Calculated properties

- ordered Mg0.2Zn0.8S0.2Se0.8 (space group I-4m2), in the CdZn4SSe4 lattice: r²SCAN calculated smallest direct gap 2.129 eV
- hydrogen bromide phase III, under biaxial strain of +2.4% in the (001) plane: rev-vdW-DF2 calculated band gap 4.49 eV
- Ni2PtPdHf4Si4 (space group Pm): PBEsol volume 17.0 Å³ per atom
- stannite-type SnHgCu2Se4, under biaxial strain of -1% in the (001) plane: r²SCAN volume 24.5 Å³ per atom; vs experiment: unstrained SnHgCu2Se4 (I-42m): volume 24.25 Å³/atom (diffraction)
- Hf2NbSb (space group Ama2): HSE06 density of states within about 0.2 eV of the Fermi level 0.798 states/eV per atom
- Sn4Zn2Ba3 (space group C2/m), under biaxial strain of +2% in the (001) plane: PBEsol density of states within about 0.2 eV of the Fermi level 0.291 states/eV per atom, energy relative to the unstrained cell 6.853 meV/atom, mean in-plane stress, positive in tension 1.684 GPa
- ordered Sn2Se2.5S0.5 (space group C2/m): r²SCAN volume 27.7 Å³ per atom
- Sc2CF2 (space group R-3m): HSE06+D3(BJ) electron effective mass 0.64 electron masses
- Br (bromine) (space group I4/mmm): r²SCAN+D3(BJ) bulk modulus 29 GPa; vs experiment: Br (solid, Cmce): bulk modulus 14.3 GPa
- RuCo4Al5 (space group Cmmm), -2.4% biaxial strain in the (001) plane, other dimensions held: LDA density of states within about 0.2 eV of the Fermi level 0.313 states/eV per atom
- Eu2Pd2Ag (space group C2/c): PBEsol lowest optical phonon at the zone centre (negative if imaginary) 58.14 cm⁻¹
- VLaS4 (space group I41/a): SevenNet-0 (machine-learned potential) bulk modulus 47 GPa
- CuPd2Fe (space group I4/mmm), ↑↑↓↓ spin order: LDA calculated band gap 0.00 eV
- Al3BAs3Sb (space group Amm2): HSE06 calculated smallest direct gap 1.425 eV
- Ba2Rh2Zn (space group R-3m), +1.6% biaxial strain in the (10-10) plane: PBEsol lattice constant a 4.429 Å, density 5.516 g/cm³, shortest distance from Rh to its first shell of neighbours 2.572 Å, strain normal to the (10-10) plane -0.481 %
- COS (space group R3m), +2% biaxial strain in the (10-10) plane: LDA volume 18.3 Å³ per atom
- W3N (space group P6322), at a pressure of 6 GPa: r²SCAN change in volume -1.633 %
- InPTe (space group C2/m): HSE06+D3(BJ) (remark: doubtful: it includes the strain energy of another functional's geometry) formation energy -0.04 eV per atom
- RuSrBa2S6 (space group R-3): TM (remark: doubtful: it includes the strain energy of another functional's geometry) formation energy -1.23 eV per atom
- Ba2TlO3F (space group P4/nmm): SevenNet-l3i5 (machine-learned potential) (remark: without LO-TO splitting) highest zone-center phonon 479 cm⁻¹
- ordered Mg0.5Hg0.25Cd0.25Se (space group P31m): HSE06 volume 27.8 Å³ per atom
- Pt14CrV (space group Imm2): SevenNet-0 (machine-learned potential) bulk modulus 250 GPa
- Re3Ir (space group Pm-3m): MS2 (remark: doubtful) density of states within about 0.2 eV of the Fermi level 0.676 states/eV per atom, mean Fermi velocity 5.562 10⁵ m/s
- Si2H4O2SSe (space group Pc), at a pressure of 3 GPa: LDA (remark: doubtful: the k-points may have missed a band edge, or a crossing of bands) electron effective mass 1.01 electron masses